First-principles data

- Al1 Br1 Hg1 S1 (#156): HSE06+D3 volume 28.7 Å³/atom
- GeSi7 (P-4m2): GFN1-xTB (tight binding) volume 22.3 Å³/atom
- Ta6IrPd (I4/mmm): PET-OMat-S (machine-learned potential) volume 17.4 Å³/atom
- TiAg4Al (Cmmm): r²SCAN+SOC volume 16.5 Å³/atom
- ordered CsSnBr₀.₂₅Cl₂.₇₅ (#6): r2SCAN volume 32.9 Å³/atom
- Cs2SrZnBr6 (Fm-3m): r2SCAN volume 35.3 Å³/atom
- Cu2 Hg1 In2 S2 Se3 (#8): PET-OMAD-S (machine-learned potential) volume 23.5 Å³/atom
- ordered BaS₀.₂Se₀.₈ (#71), +2.4% [010] uniaxial strain: LDA volume 34.0 Å³/atom
- ordered Ba₀.₅Sr₀.₅Cu₂O₂ (#119): LDA volume 14.7 Å³/atom
- B1 Cl2 K1 O3 Zn2 (#155): HSE06 volume 21.2 Å³/atom
- ordered Mg₀.₅Cd₀.₅S (#8): r2SCAN volume 24.0 Å³/atom
- In3 Ni1 Se6 V2 (#189): SOGGA volume 20.9 Å³/atom
- Pb1 Pt2 Si1 Ti2 (#160): PET-OMat-S (machine-learned potential) volume 19.1 Å³/atom
- trilithium niobate (Li₃NbO₄) (#12): MACE-MPA-0 (machine-learned potential) volume 9.8 Å³/atom [experimental value: volume = 9.39 Å³/atom (20 K, diffraction)]
- ordered In₀.₂₅Ga₀.₅Al₀.₂₅As (#8): PET-OMAD-S (machine-learned potential) volume 24.1 Å³/atom
- CaNbO3 (R-3c): TPSS volume 12.5 Å³/atom